First-principles data

LiNCO (R3m) was studied in HSE06@PBE, where its calculated band-gap energy equals 6.22 eV.

Al3 As1 P2 (Imm2, no. 44) was studied in r2SCAN+D3(BJ) (remark: doubtful: it includes the strain energy of another functional's geometry), where its formation energy from the elements equals -0.69 eV per atom.

Within GGA-PBEsol, ordered Sn$_{0.25}$Si$_{0.75}$C (P3m1, no. 156) (biaxial ε$_∥$ = -3%, (0001) plane) is found to have an energy relative to the unstrained structure of 34.28 meV/atom and a ⟨σ$_∥$⟩ (tension positive) of -16.61 GPa.

tetragonal PbTiO3 (P4mm) (+3% uniaxial strain along [100]) was studied in GGA-PBE, where its softest optical mode frequency at q = 0 (negative if unstable) equals 92.45 cm⁻¹.

SrSiN2 (P4/nmm) was studied in GGA-PBEsol (remark: doubtful), where its density of states N(E) averaged over approximately E$_F$ ± 0.2 eV equals 0.079 states/eV per atom.

Mo1 Nb1 Si4 Ti1 V1 (Pmm2, no. 25) (biaxial ε$_∥$ = -1.2%, (010) plane) was studied in LDA, where its calculated band-gap energy equals 0.00 eV.

Within GGA-PBE, Ir2GeSi (P21) (+0.75% biaxial strain in the (001) plane) is found to have a unit-cell parameter a of 4.882 Å, a b-axis lattice constant of 4.873 Å, a unit-cell parameter c of 4.811 Å, a mass density of 14.08 g/cc, a mean nearest-neighbour (NN) spacing of 2.519 Å and a d$_{min}$(Ge–first shell) of 2.508 Å.

WZ gallium monoarsenide (uniaxially strained by -2.25% along [11$\bar{2}$0]) was studied in LDA, where its softest optical mode frequency at q = 0 (negative if unstable) equals 52.78 cm⁻¹.

ordered Mg$_{0.5}$Zn$_{0.5}$F$_2$ (I4$_1$/amd, no. 141) (at p = 7.5 GPa) was studied in HSE06@PBE, where its calculated band-gap energy equals 6.92 eV.

Within PBE+D3(BJ), In3SbSe3Te3 (Pm) (on the lattice of Bi3SbSe3Te3) is found to have a mean nearest-neighbour (NN) spacing of 2.838 Å and an avg. NN distance at the In site (6 neighbors) of 2.990 Å.

Within revPBE, ordered AlP$_{0.5}$As$_{0.5}$ (R3m, no. 160) (biaxial ε$_∥$ = +1%, (0001) plane) is found to have a calculated lowest direct band-gap energy E$_{dir}$ of 2.187 eV.

BaSr2Ru3O9 (P4/mmm) was studied in GGA-PBEsol, where its formation energy from the elements equals -1.87 eV per atom.

Within GGA-PBE, TaVN2 (P-6) (-0.75% uniaxial strain along [1-100]) is found to have a volume of 10.5 Å³/atom.

Zr2WTiO8 (Pm) was studied in GGA-PBEsol, where its mass density equals 6.340 g/cc, its mean nearest-neighbour (NN) spacing equals 2.002 Å, its unit-cell parameter a equals 4.784 Å, its b-axis lattice constant equals 3.103 Å, its unit-cell parameter c equals 9.566 Å and its β (conventional cell) equals 90.53 degrees.

auricupride (AuCu$_3$) (uniaxially strained by +3% along [001]) was studied in LDA (remark: doubtful), where its σ$_{uniaxial}$ (tensile > 0) equals 3.479 GPa.

Al1 Bi2 Fe1 O6 (Pmm2, no. 25) (biaxial ε$_∥$ = +2%, (001) plane) was studied in rev-vdW-DF2 (remark: not the ground state), where its net magnetic moment μ equals 0.50 Bohr magnetons per atom.

N3 Ti2 W1 (I4/mmm, no. 139) was studied in LAK, where its density of states N(E) averaged over approximately E$_F$ ± 0.2 eV equals 0.497 states/eV per atom.

Cl3 In2 Mn2 N3 (P$\bar{6}$m2, no. 187) was studied in PET-OMat-S (machine-learned potential), where its formation energy from the elements equals -0.15 eV per atom.

In the lab, Ga0.5Al1.5O3 (alloy, R-3c) shows a band gap of 7.88 eV (film, XPS energy-loss onset). ordered Ga$_{0.5}$Al$_{1.5}$O$_3$ (R3, no. 146) was studied in GW (G0W0@PBE), where its calculated band-gap energy equals 7.80 eV.

A sheet of diantimony trioxide was studied in GGA-PBEsol, where its electron affinity equals 2.80 eV.

In the lab, CoSi (P213) shows a highest zone-centre phonon of 420 cm⁻¹ (single crystal, infrared reflectivity). CsCl-type CoSi (Pm-3m) was studied in GGA-PBEsol (remark: without LO-TO splitting), where its ω$_{max}$(Γ) equals 283 cm⁻¹.

As measured, unstrained WS2 (3R, R3m) has an optical gap of 2.07 eV. Within PBE+D3(BJ), rhombohedral tungsten(IV) sulfide (biaxial ε$_∥$ = -2%, (10$\bar{1}$0) plane) is found to have a calculated band-gap energy of 0.78 eV.

When HfO2 (monoclinic, P21/c) is measured, the smallest direct gap is 5.61 eV (powder, 300 K, diffuse reflectance). rutile hafnium dioxide (P4$_2$/mnm, no. 136) was studied in HSE06@PBE, where its calculated lowest direct band-gap energy E$_{dir}$ equals 5.821 eV.

Experiment gives HgS (phase not stated) a density of 7.73 g/cm³. mercury(II) sulfide (P6$_3$mc, no. 186) (starting from P63mc structure 2) was studied in r²SCAN, where its mass density equals 7.376 g/cc, its mean nearest-neighbour (NN) spacing equals 2.571 Å, its unit-cell parameter a equals 4.200 Å, its unit-cell parameter c equals 20.57 Å and its shortest interatomic distance involving Hg equals 2.570 Å.

Al1 As2 In2 P1 (Cm, no. 8) (uniaxially strained by +0.8% along [010]) was studied in LDA, where its volume equals 24.6 Å³/atom.

Within GGA-PBEsol, a sheet of ZrRe2O8 is found to have a unit-cell parameter a of 5.892 Å.

As measured, Cs2AgInCl6 (Fm-3m) has a volume of 28.68 Å³/atom (213 K, diffraction). cubic caesium silver indium chloride was studied in PET-MAD-S 1.6+D3(BJ) (machine-learned potential), where its volume equals 28.5 Å³/atom.

Within GGA-PBE, Cu3 Pd3 Sn2 (R$\bar{3}$m, no. 166) (with the lattice vectors of Co$_3$Cu$_3$Sn$_2$) is found to have a density of states N(E) averaged over approximately E$_F$ ± 0.2 eV of 0.269 states/eV per atom.

Ga2Al2SnO8 (C2/m) (-1% biaxial strain in the (100) plane) was studied in GGA-PBEsol, where its energy relative to the unstrained structure equals 2.290 meV/atom and its ⟨σ$_∥$⟩ (tension positive) equals -3.291 GPa.

ordered Mg$_{0.5}$Hg$_{0.5}$Te (P3m1, no. 156) was studied in GW (G0W0@LDA), where its calculated band-gap energy equals 0.68 eV.

Within PET-OMat-S (machine-learned potential), Pt1 Ru1 S4 (Cmmm, no. 65) (at p = 6 GPa) is found to have a volume of 17.4 Å³/atom.

In experiments on HfN (Fm-3m), the shear modulus is 141 GPa (isotropic average), the Young's modulus is 420 GPa (ceramic, 298 K, stoichiometric, porosity unknown), the C11 is 679 GPa (295 K, neutron scattering) and the C12 is 119 GPa (295 K, neutron scattering). Within GGA-PBEsol, rocksalt hafnium(III) nitride is found to have a density of states N(E) averaged over approximately E$_F$ ± 0.2 eV of 0.300 states/eV per atom, an average Fermi velocity of 11.02 10⁵ m/s, a shear modulus (VRH average) of 167.0 GPa, a Young's modulus (Voigt–Reuss–Hill average) of 421.0 GPa, a c$_{11}$ of 650.4 GPa and a c$_{12}$ of 114.1 GPa.